DFT results

crystal  space group  case  theory  result  experiment
LiAg₂NbSe₄  P-42m, no. 111  -  DD-r2SCANH  theoretical smallest direct gap 2.640 eV  -
ordered Cs₀.₅Rb₁.₅PdH₄  P-4, no. 81  external pressure of 1 GPa  SCAN  theoretical smallest direct gap 3.325 eV  -
C₆H₈N₂  P2₁/c, no. 14  -  HSE06+D3(BJ)  theoretical smallest direct gap 4.261 eV  -
Pb₂MgSe₃  Immm, no. 71  under biaxial strain of +3% in the (001) plane  HSE06  theoretical smallest direct gap 1.585 eV; hole mass (harmonic mean over directions) 0.218 m_e; energy relative to the unstrained cell 14.17 meV/atom; mean in-plane stress, positive in tension 2.772 GPa  -
K3Ag3SbAs  R3m  at 4.5 GPa  GW (G0W0@HSE06)  theoretical smallest direct gap 1.556 eV; median energy of the optical transitions 3.599 eV  -
KInSe₂  I-42d, no. 122  -  PBEsol  theoretical smallest direct gap 1.328 eV  KInSe2 (C2/c): band gap 2.71 eV (film, UV/visible spectroscopy)
CdIn₂S₄ (cadmium thioindate)  R-3m, no. 166  -  rev-vdW-DF2  theoretical smallest direct gap 0.881 eV  CdIn2S4 (phase not stated): smallest direct gap 2.65 eV (77 K, photovoltaic effect)
Ge2H8N2  P21/c  at 2 GPa  evGW0@r2SCAN  theoretical smallest direct gap 5.213 eV  -
CaPbTe₂  P4/mmm, no. 123  -  QSGW  theoretical smallest direct gap 1.605 eV  -
Ba₃ZrTi₂O₉  Pmm2, no. 25  +3% biaxial (010) strain at constant perpendicular cell length  HSE06  theoretical smallest direct gap 4.031 eV  -
Zr3TiSe8  Cmmm  +1.5% uniaxial strain along [010]  sX-LDA  theoretical smallest direct gap 0.265 eV  -
C₉H₄Cl₃IO  P-1, no. 2  external pressure of 6 GPa  HSE06+D3(BJ)  theoretical smallest direct gap 4.114 eV; hole mass (harmonic mean over directions) 1.915 m_e  -